crystal; space group; case; method; result; experiment
vanadium hafnium tantalum carbide (VHf2TaC4); No. 166; Nb(Hf) center, 1 of 8 replaced; r2SCAN meta-GGA; "a 3.164 angstrom; unit-cell edge length c 30.80 angstrom; average nearest-neighbor distance at the 6-coordinate dopant site 2.256 angstrom; relative change in mean atomic volume -0.627 %"; -
Na2GaI3; Immm; Br substituting for I (site 2 of 2), 1 in 27; r2SCAN meta-GGA; "a 4.591 angstrom; b lattice parameter 6.506 angstrom; unit-cell edge length c 13.84 angstrom; average nearest-neighbor distance at the 6-coordinate dopant site 3.134 angstrom; relative change in mean atomic volume -0.629 %"; -
InGa7P5As3; Pm; -; r2SCAN meta-GGA; "a 6.843 angstrom; b lattice parameter 3.952 angstrom; unit-cell edge length c 13.11 angstrom"; -
calcium bismuth selenide (Ca2Bi2Se5); No. 164; As(Se) center (next to 3 Bi), 5% As doping; r2SCAN+D3(BJ); "a 4.152 angstrom; unit-cell edge length c 16.51 angstrom; average nearest-neighbor distance at the 3-coordinate dopant site 2.822 angstrom; relative change in mean atomic volume -0.979 %"; -
intermetallic Mg3YPd4; No. 123; -; r2SCAN meta-GGA; "a 4.657 angstrom; unit-cell edge length c 6.378 angstrom"; -
calcium niobium oxide (CaNbO3); No. 161; -; r2SCAN meta-GGA; "a 5.601 angstrom; unit-cell edge length c 13.70 angstrom; crystallographic density Dx 4.845 g/cm^3; average nearest-neighbor distance 2.092 angstrom; minimum nearest-neighbour distance 2.022 angstrom"; -
YTaGe; I4/mmm; -; r2SCAN meta-GGA; "a 4.012 angstrom; unit-cell edge length c 15.73 angstrom"; -
V3S4; P63/m; -; r2SCAN meta-GGA; "a 9.088 angstrom; unit-cell edge length c 3.235 angstrom; crystallographic density Dx 4.035 g/cm^3; average nearest-neighbor distance 2.334 angstrom; average distance from V to its 8 nearest neighbors 2.479 angstrom"; a = 9.118, c = 3.304 Å (295 K, diffraction)
hexagonal gallium telluride; No. 194; Be(Ga) center, 6.25% Be doping; r2SCAN+D3(BJ); "a 4.066 angstrom; unit-cell edge length c 16.63 angstrom; average nearest-neighbor distance at the 4-coordinate dopant site 2.416 angstrom; relative change in mean atomic volume -2.341 %"; -
magnesium zinc sulfide (Mg2ZnS3); No. 9; Sb(Mg) center (site 2 of 2), 1 of 12 replaced; HSE06 hybrid DFT; "a 6.865 angstrom; b lattice parameter 11.95 angstrom; unit-cell edge length c 6.892 angstrom; average nearest-neighbor distance at the 4-coordinate dopant site 2.765 angstrom; relative change in mean atomic volume 1.954 %"; -
magnesium thallium zinc fluoride (MgTl2ZnF6); No. 225; -; r2SCAN meta-GGA; a 8.200 angstrom; -
intermetallic Ni3Cu2Al; No. 12; -; DFT (PBEsol); "a 6.800 angstrom; b lattice parameter 4.005 angstrom; unit-cell edge length c 4.867 angstrom; crystallographic density Dx 8.274 g/cm^3; average nearest-neighbor distance 2.420 angstrom; average distance from Al to its 8 nearest neighbors 2.428 angstrom"; -
intermetallic MgIrZn2; No. 119; Cd(Mg) center, 1 of 9 replaced; r2SCAN meta-GGA; "a 3.770 angstrom; unit-cell edge length c 8.173 angstrom; average nearest-neighbor distance at the 12-coordinate dopant site 2.775 angstrom; relative change in mean atomic volume 0.623 %"; -
hafnium titanium carbide (Hf3Ti4C7); No. 166; -; r2SCAN meta-GGA; "a 3.168 angstrom; unit-cell edge length c 53.99 angstrom"; -
intermetallic YPt2Ni3; No. 191; Dy(Y) center, 1 of 6 replaced; DFT (PBEsol); "a 5.015 angstrom; unit-cell edge length c 4.129 angstrom; average nearest-neighbor distance at the 18-coordinate dopant site 3.130 angstrom; relative change in mean atomic volume -0.001 %"; -
wolframite-type GaTaO4; P2/c; Pt substituting for Ga, 1 in 4; HSE06 hybrid DFT; "a 4.604 angstrom; b lattice parameter 5.657 angstrom; unit-cell edge length c 5.004 angstrom; average nearest-neighbor distance at the 6-coordinate dopant site 2.082 angstrom; relative change in mean atomic volume 2.521 %"; -
strontium cadmium oxide (Sr2CdO3); No. 71; -; DFT (PBEsol); "a 3.436 angstrom; b lattice parameter 4.183 angstrom; unit-cell edge length c 13.39 angstrom; crystallographic density Dx 5.791 g/cm^3; average nearest-neighbor distance 2.245 angstrom; average distance from Cd to its 4 nearest neighbors 2.161 angstrom"; -
Ga4As3Sb; No. 8; Si(Ga) center (site 3 of 8), 1 of 24 replaced; r2SCAN meta-GGA; "a 7.112 angstrom; b lattice parameter 4.107 angstrom; unit-cell edge length c 26.73 angstrom; average nearest-neighbor distance at the 4-coordinate dopant site 2.419 angstrom; relative change in mean atomic volume 0.161 %"; -
calcium magnesium hydride (Ca4Mg3H14); No. 189; -; DFT (PBEsol); "a 6.162 angstrom; unit-cell edge length c 6.804 angstrom"; -
intermetallic Mg3La4Co2; No. 10; -; r2SCAN meta-GGA; "a 8.116 angstrom; b lattice parameter 3.730 angstrom; unit-cell edge length c 8.912 angstrom; crystallographic density Dx 5.089 g/cm^3; average nearest-neighbor distance 2.776 angstrom; lattice angle β of the conventional cell 115.5 degrees"; -
zirconium vanadium selenide (ZrVSe4); No. 10; -; r2SCAN+D3(BJ); "a 6.055 angstrom; b lattice parameter 3.604 angstrom; unit-cell edge length c 6.252 angstrom; lattice angle β of the conventional cell 90.15 degrees"; -
IrPtNi2Al4; Cm; -; r2SCAN meta-GGA; "a 5.746 angstrom; b lattice parameter 5.745 angstrom; unit-cell edge length c 6.917 angstrom"; -
Cu2C3S3; No. 2; vanadium-on-Cu substitution (site 1 of 3), 1 of 8 replaced; r2SCAN meta-GGA; "a 3.805 angstrom; b lattice parameter 8.102 angstrom; unit-cell edge length c 8.095 angstrom; average nearest-neighbor distance at the 4-coordinate dopant site 2.393 angstrom; relative change in mean atomic volume -3.923 %"; -
stannite CZTSe; -; Ge(Se) center, 1 of 16 replaced; r2SCAN meta-GGA; "a 5.673 angstrom; unit-cell edge length c 11.48 angstrom; average nearest-neighbor distance at the 4-coordinate dopant site 2.457 angstrom; relative change in mean atomic volume -0.101 %"; -